Simulation summary

We ran r²SCAN on hexagonal ordered Ge0.25Si0.75 (P-6m2) and found that its lowest zone-centre optic mode frequency (negative when imaginary) is 73.68 cm^-1, its isotropic average of the lattice thermal conductivity tensor at 300 K is 75.33 W m⁻¹ K⁻¹, its lattice thermal conductivity perpendicular to the c axis at 300 K is 89.02 W m⁻¹ K⁻¹, its phonon thermal conductivity along the c-axis at 300 K is 47.96 W m⁻¹ K⁻¹ and its isotopically pure lattice thermal conductivity κ_pure at 300 K, averaged over x, y and z is 86.38 W m⁻¹ K⁻¹. As measured, Ge0.25Si0.75 (alloy, amorphous) has a thermal conductivity of 0.76 W/(m K) (film, differential 3-omega) and a thermal conductivity of 0.76 W/(m K) (298 K, cross-plane, sputtered film). We ran r²SCAN on Li2YScSe4 (P2/m) and found that its static dielectric constant κ is 21.1. When Zn2SeTe (Pmmn) is calculated with PET-OMAD-S (machine-learned potential), the lowest zone-centre optic mode frequency (negative when imaginary) is -47.07 cm^-1. We ran r²SCAN on Nb4Cu (Fmmm) (on the lattice of Nb4Au) (remark: without LO-TO splitting) and found that its highest-frequency Γ mode without LO–TO splitting is 186 cm^-1. When luzonite (Cu3AsS4) is calculated with MACE-MPA-0 (machine-learned potential), the average volume per atom is 18.6 Å³/atom. Experiment gives Cu3AsS4 (Pmn21) a volume of 18.27 Å³/atom (diffraction). We ran DFT-LDA on rhombohedral Li4AgNBr2 (R-3m) and found that its electron band mass is 0.23 m_0. We ran HISS on In2GaAsPSb (Cm) (+3.38% shear strain between [100] and [010]) and found that its calculated smallest valence-to-conduction band gap at the same k-point is 0.865 eV, its elastic strain energy is 2.833 meV atom⁻¹ and its τ is 0.991 GPa. We ran r²SCAN on Ba2SrPbPt2O6 (Cm) (+1.6% biaxial strain in the (010) plane) (remark: without LO-TO splitting) and found that its highest-frequency Γ mode without LO–TO splitting is 600 cm^-1. When rhombohedral ordered Mg0.5Cd0.5S0.5Te0.5 (R3m) (biaxially strained by -1% in the (0001) plane) is calculated with PET-OMAD-S (machine-learned potential), the average volume per atom is 28.0 Å³/atom. When trigonal PtSn3S6Se2 (P3m1) (uniaxial [11-20] strain of +1.2%) is calculated with rVV10, the calculated energy gap is 0.00 eV. When tetragonal AlPdCaSi2 (I-4m2) (biaxially strained by +1.2% in the (100) plane) is calculated with HSE, the lowest zone-centre optic mode frequency (negative when imaginary) is 83.02 cm^-1. We ran GGA-PBEsol on RhCu2 (P-62m) and found that its bulk elastic modulus is 194 GPa. We ran mTASK on trigonal Nb2ReS2Se4 (P3m1) and found that its magnetic moment per atom is 0.33 μB per atom. When tetragonal ordered Zr0.5Ti0.5Cu2In (P4/mmm) is calculated with DFT-LDA, the density of states N(E) averaged over approximately E_F ± 0.2 eV is 0.426 states/eV per atom. We ran GGA-PBEsol on tetragonal PbLi2GeS4 (I-42m) and found that its lowest zone-centre optic mode frequency (negative when imaginary) is 40.72 cm^-1, its isotropic average of the lattice thermal conductivity tensor at 300 K is 0.902 W m⁻¹ K⁻¹, its lattice thermal conductivity perpendicular to the c axis at 300 K is 0.971 W m⁻¹ K⁻¹, its phonon thermal conductivity along the c-axis at 300 K is 0.766 W m⁻¹ K⁻¹ and its isotopically pure lattice thermal conductivity κ_pure at 300 K, averaged over x, y and z is 0.914 W m⁻¹ K⁻¹. We ran DFT-LDA on stannite-type SnZnAg2S4 (biaxially strained by -1% in the (110) plane) and found that its average volume per atom is 21.3 Å³/atom. When Zr2Sn3S10 (P-3m1) is calculated with HSE06+D3(BJ), the E_form is -1.12 eV atom⁻¹. We ran HSE on Lu4S2TeSeH4 (C2/m) and found that its calculated energy gap is 2.68 eV. When hexagonal Al6CuGe2 (P-62m) is calculated with HSE, the calculated energy gap is 0.00 eV. When LaIrGaN (P4/nmm) is calculated with r2SCAN+SOC, the average volume per atom is 17.4 Å³/atom. We ran GGA-PBEsol on tetragonal AlRu3W2 (P4/mmm) and found that its calculated energy gap is 0.00 eV. We ran GGA-PBEsol on tetragonal In4AuAg (P4/mmm) (with the lattice vectors of NiAuIn4) and found that its c-axis resistivity scaling figure of merit (ρ_0λ) is 9.951 10⁻¹⁶ Ω m². When orthorhombic VInO4 (biaxially strained by +1.5% in the (100) plane) is calculated with HSE, the calculated smallest valence-to-conduction band gap at the same k-point is 4.717 eV. We ran N12-SX on triclinic SnGe7Si4 (P1) and found that its calculated smallest valence-to-conduction band gap at the same k-point is 1.079 eV.